Computed values

## CdInGaO<sub>4</sub> (space group Cm, no. 8)
DFT (r2SCAN) results
calculated largest eigenvalue gap in the neighborhood of the Fermi level: 0.972 eV
calculated highest occupied to lowest unoccupied eigenvalue gap: 0.972 eV

## InGa<sub>2</sub>AlAs<sub>4</sub> (space group Pm, no. 6)
DFT (r2SCAN) results
calculated largest eigenvalue gap in the neighborhood of the Fermi level: 0.644 eV
calculated highest occupied to lowest unoccupied eigenvalue gap: 0.644 eV

## MgC<sub>2</sub> (space group P4<sub>2</sub>/mnm, no. 136), point defect Cd<sub>Mg</sub>, on 1 of 16 sublattice sites
DFT-LDA results
calculated largest eigenvalue gap in the neighborhood of the Fermi level: 2.292 eV
calculated highest occupied to lowest unoccupied eigenvalue gap: 2.292 eV

## HfTi3Si2C6 (space group P3m1), Zr substituting for Hf, 1 in 4
hybrid DFT (HSE06) results
calculated largest eigenvalue gap in the neighborhood of the Fermi level: 1.456 eV
calculated highest occupied to lowest unoccupied eigenvalue gap: 1.456 eV

## YInAl<sub>6</sub>N<sub>8</sub> (space group Pm, no. 6), point defect Pb<sub>Al</sub> (site 2 of 6), on 1 of 12 sublattice sites
hybrid DFT (HSE06) results
calculated largest eigenvalue gap in the neighborhood of the Fermi level: 1.778 eV
calculated highest occupied to lowest unoccupied eigenvalue gap: 0.000 eV

## BeZn<sub>3</sub>Se<sub>4</sub> (space group P-43m, no. 215), point defect As<sub>Se</sub>, on 1 of 16 sublattice sites
hybrid DFT (HSE06) results
calculated largest eigenvalue gap in the neighborhood of the Fermi level: 2.666 eV
calculated highest occupied to lowest unoccupied eigenvalue gap: 0.000 eV

## Ba<sub>2</sub>TlPCl<sub>2</sub> (space group P-6m2, no. 187), point defect Tl<sub>Ba</sub><sup>×</sup>, simulation box of 24 atoms
HSE06@PBE results
calculated largest eigenvalue gap in the neighborhood of the Fermi level: 0.517 eV
calculated highest occupied to lowest unoccupied eigenvalue gap: 0.517 eV
total magnetic moment per cell: 1 μB
maximum site-projected spin moment: 0.059 μB

## LiPbBr<sub>3</sub> (space group P2<sub>1</sub>/m, no. 11), point defect Ga<sub>Pb</sub>, on 1 of 6 sublattice sites
DD-r²SCANH results
remark: doubtful
calculated largest eigenvalue gap in the neighborhood of the Fermi level: 2.349 eV

## SrPb<sub>2</sub>Te<sub>3</sub> (space group P-3m1, no. 164), point defect Vac<sub>Te</sub><sup>×</sup> (next to 3 Pb and 3 Sr), simulation box of 24 atoms
GW (G0W0@r²SCAN) results
calculated largest eigenvalue gap in the neighborhood of the Fermi level: 1.122 eV
calculated highest occupied to lowest unoccupied eigenvalue gap: 1.122 eV

## Pb<sub>4</sub>S<sub>3</sub>Se (space group Pmm2, no. 25), point defect Se<sub>S</sub><sup>×</sup> (site 1 of 2), simulation box of 32 atoms
TASK results
calculated largest eigenvalue gap in the neighborhood of the Fermi level: 1.439 eV
calculated highest occupied to lowest unoccupied eigenvalue gap: 1.439 eV

## BaSi<sub>2</sub> (space group P4<sub>3</sub>32, no. 212)
LC-ωPBE results
remark: doubtful
calculated largest eigenvalue gap in the neighborhood of the Fermi level: 4.421 eV
calculated highest occupied to lowest unoccupied eigenvalue gap: 4.421 eV
measured: BaSi2 (Pnma): band gap 1.24 eV (diffuse reflectance)

## Cd<sub>6</sub>S<sub>4</sub>SeTe (space group P1, no. 1), point defect In<sub>Cd</sub> (next to 2 S, 1 Se and 1 Te), on 1 of 12 sublattice sites
mBEEF results
calculated largest eigenvalue gap in the neighborhood of the Fermi level: 0.733 eV
calculated highest occupied to lowest unoccupied eigenvalue gap: 0.000 eV

## Sn<sub>2</sub>GeS<sub>2</sub>Se<sub>4</sub> (space group C2/m, no. 12), tin-site vanadium, on 1 of 6 sublattice sites
HSE06+D3(BJ) results
calculated largest eigenvalue gap in the neighborhood of the Fermi level: 0.470 eV
calculated highest occupied to lowest unoccupied eigenvalue gap: 0.000 eV

## BaCu2O2 (space group I41/amd)
GW (G0W0@r²SCAN) results
calculated largest eigenvalue gap in the neighborhood of the Fermi level: 2.014 eV
calculated highest occupied to lowest unoccupied eigenvalue gap: 2.014 eV

## In7AlAs3Sb5 (space group P3m1)
r²SCAN50 results
calculated largest eigenvalue gap in the neighborhood of the Fermi level: 1.641 eV
calculated highest occupied to lowest unoccupied eigenvalue gap: 1.641 eV

## SnSb<sub>2</sub>Te<sub>4</sub> (space group R-3m, no. 166)
DFT (r2SCAN) results
calculated largest eigenvalue gap in the neighborhood of the Fermi level: 0.390 eV
calculated highest occupied to lowest unoccupied eigenvalue gap: 0.390 eV